{"compound": "Ag5LaSe4", "space_group": "C2/m, no. 12", "system": "-0.8% biaxial strain in the (100) plane", "method": "r2SCAN", "lattice parameter a [Å]": 8.721, "b lattice parameter [Å]": 14.27, "lattice parameter c [Å]": 4.366, "ρ_calc [g cm⁻³]": 6.770, "nearest-neighbor distance averaged over all atoms [Å]": 2.691, "shortest La–neighbor distance in the first coordination shell [Å]": 3.018}
{"compound": "B2 IrAl", "space_group": "Pm-3m", "method": "r2SCAN", "lattice parameter a [Å]": 2.994, "ρ_calc [g cm⁻³]": 13.56, "nearest-neighbor distance averaged over all atoms [Å]": 2.593, "shortest Al–neighbor distance in the first coordination shell [Å]": 2.593, "largest Al–ligand distance in the first coordination shell [Å]": 2.593, "observed": "a = 2.988 Å (polycrystal, X-ray diffraction), density 13.709 g/cm³ (X-ray)"}
{"compound": "Ti2NiPt", "space_group": "Pmm2", "system": "at 2 GPa", "method": "r2SCAN", "lattice parameter a [Å]": 2.745, "b lattice parameter [Å]": 4.425, "lattice parameter c [Å]": 4.722, "ρ_calc [g cm⁻³]": 10.12, "nearest-neighbor distance averaged over all atoms [Å]": 2.638, "average distance from the Ti site to its 12 nearest neighbors [Å]": 2.744}
{"compound": "FeNiSi", "space_group": "P6_3/mmc, no. 194", "method": "PBEsol", "lattice parameter a [Å]": 3.894, "lattice parameter c [Å]": 4.881, "ρ_calc [g cm⁻³]": 7.390, "nearest-neighbor distance averaged over all atoms [Å]": 2.312}
{"compound": "Hg5MgTe6", "space_group": "P3m1, no. 156", "system": "+0.5% uniaxial strain along [11-20]", "method": "r2SCAN", "lattice parameter a [Å]": 4.631, "lattice parameter c [Å]": 22.77, "ρ_calc [g cm⁻³]": 7.012, "nearest-neighbor distance averaged over all atoms [Å]": 2.837, "shortest Mg–neighbor distance in the first coordination shell [Å]": 2.807, "largest Mg–ligand distance in the first coordination shell [Å]": 2.816}
{"compound": "AuF6Ru", "space_group": "R-3, no. 148", "method": "PBEsol", "lattice parameter a [Å]": 5.193, "lattice parameter c [Å]": 14.78, "ρ_calc [g cm⁻³]": 5.946, "nearest-neighbor distance averaged over all atoms [Å]": 1.951}
{"compound": "Al2CoCu6Ru3", "space_group": "Cm, no. 8", "system": "+1.5% uniaxial strain along [010]", "method": "PBEsol", "lattice parameter a [Å]": 13.39, "b lattice parameter [Å]": 4.027, "lattice parameter c [Å]": 6.108, "ρ_calc [g cm⁻³]": 9.005, "nearest-neighbor distance averaged over all atoms [Å]": 2.461, "shortest Cu–neighbor distance in the first coordination shell [Å]": 2.421}
{"compound": "As2In3P", "space_group": "Imm2, no. 44", "system": "+0.8% biaxial strain in the (001) plane", "method": "r2SCAN", "lattice parameter a [Å]": 4.307, "b lattice parameter [Å]": 12.92, "lattice parameter c [Å]": 5.983, "ρ_calc [g cm⁻³]": 5.241, "nearest-neighbor distance averaged over all atoms [Å]": 2.595, "shortest P–neighbor distance in the first coordination shell [Å]": 2.567}